First-principles data

Q: What does rev-vdW-DF2 give for PbSbO2I in I4mm?
A: The formation energy is -1.1 eV/atom.

Task: estimate the r2SCAN result for LaPt2In in P63/mmc.
Answer: density 12.13 g/cm³, energy above competing phases 5 meV/atom, cohesive energy 5.45 eV/atom and states at Fermi level 0.49 per eV per atom

Task: estimate the r2SCAN result for Y2ThCu4 intermetallic in P-1.
Answer: net magnetic moment 0.0 μB/atom

Q: What does VASP (PBE) give for ⅔ H + ⅓ I on Si(111) at −2% strain?
A: The grafting energy is -0.248 eV per site, the ionisation potential is 4.79 eV and the electron affinity is 4.43 eV.

Q: What does r²SCAN+rVV10 give for the (10-1) surface of Ba2ThC6 in C2/m?
A: The surface energy is 0.7 J/m2.

Task: estimate the r2SCAN result for tantalum molybdenum sulfide (TaMo3S6) in Pm.
Answer: formation energy -0.9 eV/atom

Task: estimate the VASP (PBEsol) result for WS2 with 20% MoS2, doped with 10^20.7 cm⁻³ Ta, grown at 1100 °C with anion share 0.75 and 10^0 bar of hydrogen (remark: hydrogen from H2 or its compound with the anion, whichever gives it the lower chemical potential).
Answer: log10 of the holes per cm³ 20.70 and supersaturation -0.239 eV

Q: What does HSE06 give for RbAu(IO3)4 in C2?
A: The calculated least direct gap is 3.75 eV.
Experiment gives it a band gap of 2.5 eV.

Q: What does r²SCAN+U give for double perovskite Ba2NiMoO6?
A: The largest atomic moment is 1.72 μB, the magnetisation is 0.00 T and the lead of parallel spins over the best other order is -14 meV per magnetic atom.
Experimentally, it has an ordered moment of 2.04 μB (for Ni, neutron powder diffraction).

Q: What does r²SCAN+rVV10 give for barium bismuth oxide (Ba2Bi2O5) in Pmn21?
A: The volume is 18 Å³/atom.

Q: What does vdW-DF-cx give for YTeCl in P21/m?
A: The density is 4.26 g/cm³.

Q: What does r²SCAN+rVV10 give for hexagonal triberyllium dinitride(10-10) surface?
A: The ionization energy is 5.2 eV.